First-principles data

When RhSbO4 (P2_1/c) is calculated with HSE06, the computed Eg is 2.5 eV.
When HfSn2S2Se4 (P3m1) is calculated with CAM-B3LYP, the computed width of the largest electronic gap close to EF is 3.900 eV and the computed energy gap between occupied and unoccupied states is 3.900 eV.
We ran HSE06 on a (11-20) slab of ZrPd2O6 (P-31m) (7.6 Å film) and found that its computed Eg is 1.5 eV.
When the neutral V_Ag defect (site 2 of 5) in Ag12InAl3 (P4/mmm) (32-atom cell, from the pure elements) is calculated with r2SCAN, the energy of formation is 0.8 eV.
We ran HSE06 on the Hg_Cd defect in Mg2CdZnS4 (I-42m) (1 in 5) and found that its substitutional energy is 1.1 eV.
We ran r2SCAN on Nb2Fe (I4/mmm) and found that its formation enthalpy is 0.1 eV/atom.
When GaAl3P2As2 (Cmm2) is calculated with DD-r2SCANH, the computed width of the largest electronic gap close to EF is 2.158 eV and the computed energy gap between occupied and unoccupied states is 2.158 eV.
We ran GW (G₀W₀@r2SCAN) on rocksaline MgWN2 and found that its computed Eg is 1.6 eV.
We ran HSE06 on Zr substituting for Ca (next to 8 In, 3 Pt and 2 Sn) in Ca2Pt2In3Sn (Cm) (1 in 8) (remark: doubtful: it includes the strain energy of another functional's geometry) and found that its substitutional energy is 1.0 eV.
We ran r2SCAN on Hf3ZrC2N2 (P4mm) and found that its lattice parameter along the a axis is 3.243 Å and its lattice parameter c is 9.222 Å.
When SrGeTeO6 (P312) is calculated with HSE06, the V/N is 13 A^3/atom. Experimentally, it has a volume of 13.34 Å³/atom (diffraction).
We ran PBEsol on CsFeI2Br (C2/m) and found that its incompressibility is 8 GPa.
We ran optB86b-vdW on Sn2Pb19S15Se6 (P1) (close pair) and found that its computed energy gap between occupied and unoccupied states is 0.146 eV.
When a neutral Sb vacancy in LiMnSb (P4/nmm) (24-atom cell) is calculated with HSE06, the computed width of the largest electronic gap close to EF is 0.637 eV and the computed energy gap between occupied and unoccupied states is 0.000 eV.
When the neutral V_Te defect (site 3 of 4) in Zn2STe (P3m1) (48-atom cell) is calculated with HSE06, the computed width of the largest electronic gap close to EF is 1.183 eV and the computed energy gap between occupied and unoccupied states is 1.183 eV. Experimentally, undoped ZnS0.5Te0.5 (alloy) has a band gap of 2.36 eV.
When the Sn_Ca defect in Ca2CuO3 (Immm) (1 in 10) is calculated with r2SCAN, the density of states within about 0.4 eV of the Fermi energy is 0.149 states/eV per atom.